monoclinic VBiO4 (C2/c): calculated and measured properties

Density: calculated: PBE 7.041 g/cm³; HSE06 7.083 g/cm³ | experiment: 6.95 g/cm³ (clinobisvanite)
Volume: calculated: HSE06 12.66 Å³/atom; PBE 12.67 Å³/atom; r²SCAN 12.7 Å³/atom; PBEsol 12.58 Å³/atom; SevenNet-l3i5 (machine-learned potential) 13.15 Å³/atom; SevenNet-0 (machine-learned potential) 12.76 Å³/atom | experiment: 12.93 Å³/atom (4 K, diffraction)
Highest zone-center phonon (calculated without LO-TO splitting): calculated: PBEsol 808.7 cm⁻¹; r²SCAN 825 cm⁻¹; HSE06 857.4 cm⁻¹; SevenNet-l3i5 (machine-learned potential) 776.3 cm⁻¹ | experiment: 831 cm⁻¹ (295 K, Raman scattering)